Computed values

When Ti<sub>6</sub>Ga<sub>2</sub>C [P4/mmm] (ε_[001] = -2%, uniaxial) is calculated with LDA, the average DOS within approximately ±0.2 eV of the Fermi level is 1.062 states/eV per atom, the E<sub>strain</sub> is 2.910 meV/atom and the uniaxial stress (tension positive) is -2.941 GPa. We ran rVV10 on α-As<sub>2</sub>Te<sub>3</sub> [C2/m] (ε_[001] = -3%, uniaxial) (remark: without LO-TO splitting) and found that its top zone-centre optical mode is 181 cm^-1. Experiment gives unstrained As2Te3 (alpha, monoclinic, C2/m) a highest zone-centre phonon of 200 cm⁻¹ (powder, 300 K, Raman spectroscopy). When SbLaO3 [R3m] is calculated with r²SCAN, the electron band mass is 0.77 m₀. When Cu<sub>2</sub>CdGeS<sub>2</sub>Te<sub>2</sub> [Fmm2] (using the Cu<sub>2</sub>CdSnS<sub>2</sub>Te<sub>2</sub> cell parameters) is calculated with r²SCAN, the average nearest-neighbor distance is 2.463 Å and the average distance from the Ge site to its 4 nearest neighbors is 2.483 Å. When monoclinic Y<sub>2</sub>O<sub>3</sub> [C2/m] ([100], [010] shear strain component = +3.38%) is calculated with r²SCAN, the calculated E<sub>gap</sub> is 4.6 eV. Measurements on unstrained Y2O3 (Ia-3) find a band gap of 5.6 eV (approximate value). We ran PBEsol on HfAuIn [Cmcm] and found that its enthalpy of formation is -0.4 eV atom⁻¹. We ran HISS on AuCdAlTe3 [Cm] and found that its calculated direct gap E<sub>g</sub>,dir is 1.110 eV. We ran r²SCAN on BaGeAs<sub>2</sub>O<sub>8</sub> [C2/m] and found that its unit-cell edge length a is 8.106 Å, its lattice parameter b is 5.324 Å, its lattice parameter c is 7.813 Å, its ρ<sub>calc</sub> is 4.823 g/cc and its β angle of the conventional unit cell is 94.98 degrees. We ran PBEsol on Ni<sub>5</sub>AuSn<sub>6</sub> [R-3] (-1.5% isotropic strain within the (0001) plane) and found that its mean atomic volume is 17 Å^3/atom. We ran GAM on YPd<sub>2</sub>Ge<sub>2</sub> [I4/mmm] and found that its minimum optical phonon frequency ω<sub>min</sub> at the Γ point (imaginary modes negative) is 102.0 cm^-1. We ran MS0 on Sc<sub>3</sub>ZrAs<sub>2</sub> [P-4m2] and found that its mean atomic volume is 20 Å^3/atom. When SrClI [Pnma] is calculated with GW (G₀W₀@r2SCAN), the calculated E<sub>gap</sub> is 5.8 eV.